First-principles data

GeSbTe₃ (space group R3̄, #148) by r²SCAN+D3(BJ)-ATM → V/N 33.0 Å^3/atom
PdCu₂Al (space group F4̄3m, #216) by PET-MAD-S 1.6 (machine-learned potential) → V/N 12.9 Å^3/atom
cubic BaFeO3 (space group Pm-3m) by r2SCAN meta-GGA → V/N 12.2 Å^3/atom [experimental value: BaFeO3 (R3m): volume 13.08 Å³/atom (293 K, diffraction)]
Rb₂Cd₂OSe₂ (space group P1̄, #2) by r2SCAN meta-GGA → V/N 27.4 Å^3/atom
CsRb₃Br₄F₄ (space group Amm2, #38) by PET-MAD-S 1.6 (machine-learned potential) → V/N 27.9 Å^3/atom
BaSr₂S₃ (space group C2/c, #15) by HSE12s → V/N 29.2 Å^3/atom
ordered AlAs₀.₅Sb₀.₅ (space group Fdd2, #43) by HSE06 hybrid DFT → V/N 25.9 Å^3/atom
Sc₄WRu₅ (space group P4/mmm, #123) by DFT (PBEsol) → V/N 15.6 Å^3/atom
Hf4RuRh (space group P4/mmm) by r2SCAN meta-GGA → V/N 18.4 Å^3/atom
Ti₄Mo (space group P2₁/m, #11) by DFT (PBEsol) → V/N 16.1 Å^3/atom
Pb2CdSn2S5 (space group R-3m) by SevenNet-l3i5 (machine-learned potential) → V/N 24.9 Å^3/atom
Mg4N2HF (space group Imma) by HSE06 hybrid DFT → V/N 11.0 Å^3/atom
NaAlSn₂O₆ (space group R3, #146) by DFT-LDA → V/N 11.1 Å^3/atom
Fe₃Ga₂Ge₄ (space group Cmcm, #63) by DFT (PBEsol) → V/N 13.4 Å^3/atom
MnNiCu₂ (space group I4/mmm, #139) by DFT (PBEsol) → V/N 11.4 Å^3/atom
Cs₈AgAu₃Bi₄ (space group C2/m, #12) by r2SCAN meta-GGA → V/N 44.5 Å^3/atom
YNb₂Ru₃ (space group P4/mmm, #123) by PET-OMAD-S (machine-learned potential) → V/N 16.8 Å^3/atom
V2MnPd6 (space group C2/m) by r2SCAN meta-GGA → V/N 14.6 Å^3/atom
VMoSiGe₃ (space group Cm, #8) by PET-OMat-S (machine-learned potential) → V/N 14.7 Å^3/atom
CrWN₂ (space group R3m, #160) by DFT (PBEsol) (remark: not the ground state) → V/N 9.2 Å^3/atom
BaSrMg₂In₆ (space group C222, #21) by r²SCAN+D3(BJ) → V/N 28.2 Å^3/atom
NaNi2In2 (space group P-1) by r2SCAN meta-GGA → V/N 19.8 Å^3/atom
YRhPdZn (space group F4̄3m, #216) by SevenNet-l3i5 (machine-learned potential) → V/N 17.6 Å^3/atom
Na2ScO6I (space group R-3) by r2SCAN meta-GGA → V/N 11.6 Å^3/atom